Computed values

| formula | symmetry | case | method | remark | result | measured |
|---|---|---|---|---|---|---|
| MnAl | P4/mmm | at 5 GPa | PBEsol+SOC | - | theoretical band gap 0.00 eV | - |
| YScCS | P6₃mc | - | PBEsol | - | volume 16.7 Å³ per atom | - |
| β-Ga₂O₃ | - | +3% biaxial strain in the (010) plane, other dimensions held | PET-OMAD-S (machine-learned potential) | - | energy relative to the unstrained cell 21.95 meV/atom; mean in-plane stress, positive in tension 10.36 GPa | - |
| InAlP₂ | R3m | +3% biaxial strain in the (11-20) plane, other dimensions held | M11 | - | theoretical band gap 6.45 eV | Al0.5In0.5P (alloy, F-43m): smallest direct gap 2.69 eV (film, 5 K) |
| Ti₃Ag | Pm-3n | - | PET-MAD-S 1.6 (machine-learned potential) | - | volume 16.7 Å³ per atom | Ti3Ag (P4/mmm): volume 17.31 Å³/atom (diffraction) |
| h-BN | P6₃/mmc | +3.6% shear strain between [11-20] and [0001] | rVV10 | - | energy relative to the unstrained cell 0.196 meV/atom; shear stress 0.173 GPa | - |
| ZrTiSe2Te2 | P3m1 | - | rVV10 | without LO-TO splitting | highest zone-center phonon 262 cm⁻¹ | - |
| ScZrAu6 | P4/mmm | on the lattice of ScZrRh6 | HSE12 | - | density of states within about 0.2 eV of the Fermi level 0.542 states/eV per atom | - |